Calculated properties

With r²SCAN, we obtain for Ni3Pt9Al4 in Amm2 a ΔE$_{f}$ of -0.70 eV/atom.
Calculations on PtCo3Ga4 in R3 with SevenNet-l3i5 (machine-learned potential) yield an average volume per atom of 13.2 Å³ per atom.
With LDA, we obtain for Co$_{2}$LiSbSe$_{4}$ in I-42m (remark: doubtful: it includes the strain energy of another functional's geometry) a ΔE$_{f}$ of -0.24 eV/atom.
With BEEF-vdW, we obtain for In$_{2}$Mg$_{2}$O$_{3}$Te$_{2}$ in P-3m1 an average volume per atom of 19.5 Å³ per atom.
Calculations on SnAu$_{3}$ in Fm-3m with BEEF-vdW (remark: doubtful) yield a Fermi-surface average of v$_{F}$ of 11.45 10⁵ m/s.
Calculations on LuVO3 in Pnma (at 5 GPa) with r²SCAN yield an a of 5.613 Å, a lattice constant b of 7.418 Å, a length of lattice vector c of 5.143 Å, a theoretical density of 8.496 g cm⁻³, an average nearest-neighbor distance ⟨d$_{NN}$⟩ of 2.009 Å and a shortest Lu–X distance (X in the first shell) of 2.167 Å. When LuVO3 (Pnma) is measured, a = 5.561 Å (quoted experimental value, on the paper's own axes).
With LDA, we obtain for Ca$_{3}$AsClBr$_{2}$ in P4/mmm a bulk modulus B of 44 GPa.
With LDA, we obtain for ordered Ga$_{0.5}$Al$_{0.5}$P in P3m1 (+2% biaxial strain parallel to (0001)) an average volume per atom of 20.7 Å³ per atom.
Calculations on In$_{2}$F$_{3}$ in C2/m with HSE06 yield a ΔE$_{f}$ of -2.11 eV/atom.
With PBEsol+DMFT, we obtain for Co$_{4}$Cu$_{5}$Pt in P3m1 a calculated energy gap of 0.00 eV.
Calculations on B2 RuSc with PBEsol yield an elastic tensor component C$_{44}$ of 47.88 GPa, a polycrystalline Poisson's ratio ν (Hill average) of 0.337, a polycrystalline longitudinal sound velocity of 5.535 km s⁻¹, an aggregate shear-wave velocity V$_{S}$ of 2.745 km s⁻¹ and an elastic Debye temperature θ$_{D}$ of 364.6 K.
With GLLB-SC, we obtain for Cd$_{2}$SrF$_{6}$ in C2/m a calculated energy gap of 7.27 eV.